monoclinic Sr$_{2}$GeSe$_{4}$ [P2$_{1}$/m, monoclinic] / PET-OMAD-S (machine-learned potential) / V/N: 27.5 Å³/atom [expt.: Sr2GeSe4 (Ama2): volume 28.70 Å³/atom (diffraction)]
monoclinic BiLaBa$_{2}$O$_{6}$ [C2/m, monoclinic] / PET-OMAD-S+D3(BJ) (machine-learned potential) / V/N: 16.6 Å³/atom
monoclinic Cs$_{4}$SiGeS$_{6}$ [Cm, monoclinic], at 8 GPa / HSE06 hybrid DFT / V/N: 26.3 Å³/atom
orthorhombic carbon diselenide [Cmce, orthorhombic], at 3 GPa / SCAN+rVV10 / V/N: 23.1 Å³/atom
monoclinic La$_{3}$NOSe$_{2}$ [C2/m, monoclinic] / DFT (PBEsol) / V/N: 23.0 Å³/atom
B5N3As2 [Amm2] / PET-OMAD-S (machine-learned potential) / V/N: 11.1 Å³/atom
monoclinic Sn$_{5}$PbS$_{6}$ [C2/m, monoclinic] / DFT (PBEsol) / V/N: 24.0 Å³/atom
TiSSe [R-3m] / rVV10 / V/N: 21.4 Å³/atom
rhombohedral Al$_{2}$Ca$_{3}$Te$_{6}$ [R3, rhombohedral], -2% biaxial strain in the (0001) plane / r2SCAN meta-GGA (remark: doubtful: it relaxed to a cell whose proportions differ from the given one's by over 8%) / V/N: 40.9 Å³/atom
Y2RhAuAl4 [Amm2] / r2SCAN meta-GGA / V/N: 19.2 Å³/atom
ZrSn3Te8 [P2/m] / DFT-LDA / V/N: 30.1 Å³/atom
CsBrF2 [Pnnm], +1% biaxial strain in the (010) plane / WC / V/N: 25.8 Å³/atom
BaAu2SnTe4 [I222] / r2SCAN meta-GGA / V/N: 35.6 Å³/atom
Ta2CoNi3 [R-3m] / DFT (PBEsol) / V/N: 12.4 Å³/atom
B1 zinc oxide, -0.5% uniaxial strain along [001] / TPSS / V/N: 9.9 Å³/atom [expt.: unstrained ZnO (P63mc): volume 11.90 Å³/atom (293 K, diffraction)]
orthorhombic cobalt digermanide [Cmce, orthorhombic], -1.5% biaxial strain in the (001) plane / PET-OMat-S (machine-learned potential) / V/N: 14.4 Å³/atom
orthorhombic NiAl [Cmmm, orthorhombic] / r2SCAN meta-GGA / V/N: 13.7 Å³/atom [expt.: NiAl (Pm-3m): volume 11.96 Å³/atom (diffraction)]
orthorhombic Ga$_{4}$PAsSb$_{2}$ [Pmm2, orthorhombic] / SevenNet-l3i5 (machine-learned potential) / V/N: 25.5 Å³/atom
trigonal Zn$_{3}$Cd$_{2}$HgTe$_{6}$ [P3m1, trigonal] / DFT (PBEsol) / V/N: 31.0 Å³/atom
fcc platinum / HISS / V/N: 15.0 Å³/atom [expt.: volume 15.09 Å³/atom (diffraction)]
monoclinic CoZr$_{2}$Ge [P2$_{1}$/m, monoclinic] / MS0 / V/N: 17.5 Å³/atom
trigonal PbAlTe$_{3}$ [P-31m, trigonal] / DFT-LDA / V/N: 30.2 Å³/atom
trigonal Mg$_{2}$SeTe [P3m1, trigonal], at 6 GPa / PET-OMAD-S (machine-learned potential) / V/N: 26.2 Å³/atom
orthorhombic WTaHf [Imma, orthorhombic] / r2SCAN meta-GGA / V/N: 19.0 Å³/atom
tetragonal SnCd$_{2}$Mg [P4/mmm, tetragonal] / MS1 / V/N: 22.4 Å³/atom
SrLaNO [R3m] / vdW-DF2 / V/N: 19.4 Å³/atom
ThNF [R-3m], +1.5% biaxial strain in the (0001) plane / HSE06 hybrid DFT / V/N: 15.9 Å³/atom
orthorhombic vanadium diselenide [Pbca, orthorhombic] / HSE06 hybrid DFT (remark: doubtful: it relaxed to a cell whose proportions differ from the given one's by over 8%) / V/N: 19.5 Å³/atom
tetragonal YLa$_{2}$Mg [P4mm, tetragonal] / r2SCAN meta-GGA / V/N: 32.8 Å³/atom
rhombohedral InAlLa$_{2}$O$_{6}$ [R-3, rhombohedral] / r2SCAN+D4 / V/N: 12.4 Å³/atom
monoclinic mercurous tungstate [C2/c, monoclinic] / r2SCAN meta-GGA / V/N: 16.4 Å³/atom
LiPd2H [Fd-3m] / r2SCAN meta-GGA / V/N: 15.1 Å³/atom